TM gives Ni<sub>Co</sub> (site 2 of 2) in Co<sub>3</sub>RuSi<sub>8</sub> (Fmmm, no. 69) (1 in 6) (remark: doubtful: it includes the strain energy of another functional's geometry) a substitution energy of -0.1 eV.
LDA predicts that the (010) As<sub>3</sub>Ga<sub>3</sub>InP surface (P1, no. 1) (4.0 Å film) has a CBM depth below vacuum of 3.9 eV.
HSE06 gives Br<sub>5</sub>Cs<sub>2</sub>Ni (I4mm, no. 107) a calculated bandgap energy of 1.1 eV.
LDA gives the (10-11) surface plane of dilithium hexafluorozirconate (Li<sub>2</sub>ZrF<sub>6</sub>) (P-31m, no. 162) (6.3 Å film) an E<sub>vac</sub> − E<sub>VBM</sub> of 10.0 eV.
vdW-DF3-opt1 predicts that Al<sub>2</sub>HgSe<sub>2</sub>Te<sub>2</sub> (P1, no. 1) (remark: doubtful) has a hole effective mass (harmonic mean over directions) of 0.842 m₀.
PBEsol predicts that the (100) CoFe<sub>8</sub> surface (I4/mmm, no. 139) (8.4 Å film) has a work function Φ of 4.1 eV.
r²SCAN+D3(BJ) gives the (10-10) KRhTe<sub>2</sub> surface (P-3m1, no. 164) (14.1 Å film) a surface energy γ of 0.6 J m-2.
r2SCAN predicts that Vac<sub>P</sub><sup>0</sup> (site 4 of 4) in AlIn<sub>6</sub>P<sub>7</sub> (Cm, no. 8) (28-atom cell) has a calculated widest band gap in the vicinity of the Fermi level of 0.464 eV and a calculated occupied-unoccupied gap of 0.000 eV.
r2SCAN gives the (010) surface of NbW2Mo3 (Cmmm) (9.5 Å film) a work function Φ of 3.9 eV.
As measured, CuCNS (R3m) has a band gap of 3.6 eV (beta, hexagonal (rhombohedral), powder, UV-visible absorption). SCAN0 gives β-CuCNS (R3m) a calculated widest band gap in the vicinity of the Fermi level of 4.359 eV and a calculated occupied-unoccupied gap of 4.359 eV.
r²SCAN+SOC predicts that Zr2PtPdGa2 (P-6m2) has a DOS within ~0.2 eV of E<sub>F</sub> of 0.574 states/eV per atom.
PBEsol predicts that Cs2MnBr6 (Fm-3m) has a lowest optical-branch frequency at the BZ center (negative for an imaginary mode) of 43.37 cm⁻¹.
HSE06+D3(BJ) gives P substituting for Se (next to 1 Bi and 2 Sb) in Bi3Sb3Se2Te7 (Cm) (1 in 6) a calculated widest band gap in the vicinity of the Fermi level of 0.461 eV and a calculated occupied-unoccupied gap of 0.000 eV.
r²SCAN+D3(BJ) gives a two-dimensional crystal of Nb<sub>2</sub>S<sub>7</sub>Se<sub>3</sub>Sn<sub>3</sub> (Cm, no. 8) (1 layer) a cleaving energy of 0.3 J m-2.
HSE06 predicts that a (101)-oriented film of CCo<sub>4</sub>Ga<sub>2</sub>Mn<sub>2</sub> (about 8 Å thick (on the ordered crystal's own axes), with Rh for the outermost Co) has a net magnetization of 1.1 μB/atom.
HSE06 gives the (001) NZnZr<sub>2</sub> surface (Cmcm, no. 63) (4.4 Å film) a DOS within ~0.2 eV of E<sub>F</sub> of 0.418 states/eV per atom.
r2SCAN gives Mg<sub>Zn</sub> (site 2 of 3) in AgAl<sub>3</sub>Y<sub>2</sub>Zn<sub>4</sub> (C222, no. 21) (1 in 12) a substitution energy of 0.7 eV.
r2SCAN predicts that Ga<sub>i</sub><sup>0</sup> in CaGa<sub>4</sub>Ti<sub>2</sub> (I4/mmm, no. 139) (28-atom cell) has a DOS within ~0.4 eV of E<sub>F</sub> of 0.626 states/eV per atom.
PET-OMat-S (machine-learned potential) predicts that the (100) CaHfIr surface (P4/nmm, no. 129) (4.5 Å film) has a surface energy γ of 0.9 J m-2.
PET-MAD-S 1.6 (machine-learned potential) predicts that Al<sub>2</sub>Pt<sub>3</sub>Sc (P6<sub>3</sub>/mmc, no. 194) has a lowest optical-branch frequency at the BZ center (negative for an imaginary mode) of 52.41 cm⁻¹.
r2SCAN gives Si<sub>Ga</sub> in AlCu<sub>2</sub>GaO<sub>4</sub> (P-3m1, no. 164) (1 in 4) an a of 2.882 angstrom, a cell parameter along the c axis of 11.50 angstrom, an average bond length at the dopant site (6 nearest neighbors) of 1.817 angstrom and a relative variation of the volume per atom of -0.942 %.
r2SCAN predicts that Ba3CaSr4Cd8 (R3m) has a DOS within ~0.4 eV of E<sub>F</sub> of 0.845 states/eV per atom and a mixing energy relative to BaSrCd<sub>2</sub> and CaSrCd<sub>2</sub> in the R3m structure of 3.347 meV per atom.
HSE06 predicts that Al<sub>Sn</sub> in Cs<sub>2</sub>S<sub>4</sub>Sn<sub>2</sub>Sr (C2/m, no. 12) (1 in 6) has a calculated widest band gap in the vicinity of the Fermi level of 0.739 eV and a calculated occupied-unoccupied gap of 0.000 eV.
r2SCAN predicts that the (001) cubic chromium(III) nitride surface (6.1 Å film) (remark: not the ground state) has a net magnetization of 1.5 μB/atom.